Simulation summary

## TiMoN₂ [P3̄m1]
DFT-PBE results
lattice constant a: 2.864 Å
lattice constant c: 5.568 Å
density: 7.212 g/cm³
mean distance to the nearest neighbour: 2.146 Å
shortest distance from Ti to its first shell of neighbours: 2.131 Å
longest distance from Ti to its first shell of neighbours: 2.131 Å

## SnZnO₂ [P4mm]
vdW-DF2 results
remark: doubtful
hole mass (harmonic mean over directions): 1.236 m_e

## BaTiV₂O₈ [I4̄m2]
SevenNet-l3i5 (machine-learned potential) results
volume: 14 Å³ per atom

## TiSiC₂ [R3m], ε = +2% along [0001], all other strain components zero
DFT-PBEsol results
calculated band gap: 1.2 eV

## IrPtO4 [P-3m1], +1.6% biaxial strain in the (0001) plane
DFT (LDA) results
density of states within about 0.2 eV of the Fermi level: 0.463 states/eV per atom

## tungsten(IV) selenide [P6₃/mmc], cell parameters taken from WS₂
GW (G0W0@PBE) results
remark: doubtful
calculated band gap: 1.0 eV
lab value: unstrained WSe2 (2H, P63/mmc): band gap = 1.2 eV (bulk, indirect)

## cubic calcium ruthenium trioxide [Pm3̄m], cell parameters taken from SrRuO₃
DFT-r2SCAN results
remark: doubtful
magnetic moment: 0.4 μB per atom

## GeBi₂Te₄ [R3̄m]
DFT (LDA) results
volume: 31 Å³ per atom
lab value: volume = 29.61 Å³/atom (diffraction)

## aluminium nitride, nanosheet
HSE06@PBE results
calculated smallest direct gap: 4.904 eV

## zirconium(III) nitride [P6₃/mmc]
PET-OMAD-S (machine-learned potential) results
volume: 12 Å³ per atom
lab value: ZrN (Fm-3m): volume = 11.99 Å³/atom (diffraction)

## ordered W₀.₅Mo₀.₅SSe [Cm], uniaxial strain ε = +1.2% along [001]
PET-OMAD-S+D3(BJ) (machine-learned potential) results
volume: 18 Å³ per atom

## LiFeGeO₄ [P6₂22]
PBE+U results
formation energy: -2.0 eV per atom